First-principles data

According to PBEsol, SiC [R-3m] has a c$_{33}$ of 500.7 GPa and a c$_{44}$ of 115.5 GPa.

According to LDA, an isolated sheet of Br$_2$CoS$_2$V (ε$_{biax}$ = +2.25% in plane) has a net magnetic moment μ of 0.3 μB/atom.

At the optB88-vdW level, C$_5$Ta$_3$W$_2$ [C2/m, no. 12] shows a DOS within ~0.2 eV of E$_F$ of 0.390 states/eV per atom.

At the MACE-MPA-0+D3(BJ) (machine-learned potential) level, ordered Al$_{0.25}$Ga$_{0.75}$Sb [P-43m, no. 215] (-3.6% (110) biaxial strain) shows an energy relative to the unstrained structure of 25.93 meV/atom and an average in-plane stress (tensile positive) of -4.060 GPa.

At the rev-vdW-DF2 level, MoNbS$_3$Se [P3m1, no. 156] (under an applied pressure of 1.5 GPa) shows a DOS within ~0.2 eV of E$_F$ of 0.470 states/eV per atom.

According to r2SCAN, an isolated sheet of HfMoS$_4$ (ε$_{biax}$ = +0.75% in plane) has a DOS within ~0.2 eV of E$_F$ of 0.460 states/eV per atom.

According to PBE, AlInN$_3$Y [Cm, no. 8] has an electron effective mass of 0.21 m0.

At the PBE level, 2H-CuO$_2$Sc (+1.6% (0001) biaxial strain) shows a cell volume per atom of 13 Å³ per atom. When unstrained CuO2Sc (P63/mmc) is measured, the volume is 12.79 Å³/atom (250 K, diffraction).

At the Stillinger-Weber (force field) level, ordered HgS$_{0.4}$Se$_{0.4}$Te$_{0.2}$ [R3m, no. 160] shows a cell volume per atom of 28 Å³ per atom.

At the PBEsol+D3 level, As$_2$OSi$_2$ [Cmc2$_1$, no. 36] shows an electron effective mass of 0.43 m0.

According to MACE-MPA-0 (machine-learned potential), FeZn13 [C2/m] (+2% biaxial strain in the (001) plane) has an energy relative to the unstrained structure of 4.035 meV/atom and an average in-plane stress (tensile positive) of 2.152 GPa.

According to PBE+D3(BJ), CaBiS2F [P4/nmm] (remark: without LO-TO splitting) has a highest-frequency Γ mode without LO–TO splitting of 387 cm-1.

At the WC level, rock salt PbTe (-2% (001) biaxial strain) shows an energy relative to the unstrained structure of 11.93 meV/atom and an average in-plane stress (tensile positive) of -3.038 GPa.

According to PBE, LiLaHfTiO$_6$ [F$\bar{4}$3m, cubic] has an E$_{form}$ of -3.0 eV per atom.

At the PBEsol level, zinc blende SZn [F-43m, no. 216] (+1.5% (110) biaxial strain) (remark: without LO-TO splitting) shows a highest-frequency Γ mode without LO–TO splitting of 273 cm-1. As measured, unstrained SZn (F-43m) has a highest zone-centre phonon of 278 cm⁻¹ (at 16 K, by Raman scattering).

According to PBEsol, MgZn2O3 [Cm] has a total energy with respect to the Imm2-ordered phase of 0.711 meV/atom.